First-principles data

UPt4Sn [F-43m] | r2SCAN | energy of formation: -0.62 eV per atom
MgHg2Te3 [Imm2] | r2SCAN (remark: without LO-TO splitting) | top optical phonon: 246 cm⁻¹
BAl2Sb2As [P3m1] | r2SCAN | elastic constant C44: 30.07 GPa | Poisson's ratio (Hill average): 0.308 | Vickers hardness (empirical estimate): 4.187 GPa | longitudinal speed of sound in a polycrystal: 4.778 km/s | transverse speed of sound in a polycrystal: 2.518 km/s | elastic Debye temperature: 289.6 K
stannite Cu2ZnSiTe4 [I-42m], -1.5% biaxial strain parallel to (110) | HSE06 | volume: 26.3 Å³ per atom
In2B3As3Sb2 [Imm2] | r2SCAN | energy of formation: 0.23 eV per atom
SnS2, ultrathin sheet, in-plane εxx = εyy = -1.2% | PET-OMAD-S (machine-learned potential) | energy relative to the unstrained cell: 3.085 meV/atom | mean in-plane stress, positive in tension: -1.107 N/m
1T-VS2 [P-3m1], -1.5% biaxial strain parallel to (10-10) | r²SCAN+D3(BJ) | density of states within about 0.2 eV of the Fermi level: 0.708 states/eV per atom | mean Fermi velocity: 3.237 10⁵ m/s | energy relative to the unstrained cell: 3.316 meV/atom | mean in-plane stress, positive in tension: -2.122 GPa
BeZn3S4 [P-43m] | HSE06 | lattice constant a: 5.280 Å | density: 3.762 g/cm³ | mean distance to the nearest neighbour: 2.216 Å
MgRh6Ni [C2/m] | PBEsol | net moment: 0.09 μB per atom
Sr3Mg4Y [P4/mmm] | PBEsol+SOC | calculated band gap: 0.00 eV
Ca2HfGeO6 [I4/m] | optB88-vdW | volume: 11.9 Å³ per atom
ScHfP [P4/nmm] | PET-OMAD-S (machine-learned potential) | shear modulus (Hill average): 58.25 GPa | Young's modulus (Hill average): 149.6 GPa | elastic constant C11: 154.9 GPa | elastic constant C12: 110.3 GPa | elastic constant C13: 67.51 GPa | elastic constant C33: 242.6 GPa
La3YIn4 [P4/mmm], +1.5% uniaxial strain along [100] | OFR2 | density of states within about 0.2 eV of the Fermi level: 0.546 states/eV per atom
Cu4NiSi2S7 [C2] | r2SCAN | lattice constant a: 11.60 Å | lattice constant b: 5.189 Å | lattice constant c: 8.168 Å | density: 4.061 g/cm³ | mean distance to the nearest neighbour: 2.183 Å | β of the conventional cell: 99.18 ° [experimental value: a = 11.544, b = 5.319, c = 8.164 Å (powder X-ray diffraction, on the paper's own axes)]
C10H18 [P21/c], at 1 GPa | r²SCAN+rVV10 | calculated smallest direct gap: 6.652 eV
Hf3FeRh2 [P4/mmm] | HSE06 (remark: doubtful) | net moment: 0.19 μB per atom